{"formula": "LiMgHgSb", "sg": "F-43m", "case": "on the lattice of LiMgHgBi", "xc": "LDA", "calculated smallest direct gap [eV]": 0.212}
{"formula": "MgZrIrRh", "sg": "F-43m", "xc": "SevenNet-l3i5 (machine-learned potential)", "remark": "without LO-TO splitting", "top optical phonon [cm⁻¹]": 258}
{"formula": "rock-salt ZnO", "case": "-1% uniaxial strain along [001]", "xc": "GGA-PBEsol", "volume [Å³ per atom]": 9.7, "experiment": "unstrained ZnO (P63mc): volume = 11.90 Å³/atom (293 K, diffraction)"}
{"formula": "Sn3S2Se4", "sg": "P-3m1", "case": "+4.5% biaxial strain in the (0001) plane, other dimensions held", "xc": "LDA", "remark": "without LO-TO splitting", "top optical phonon [cm⁻¹]": 280}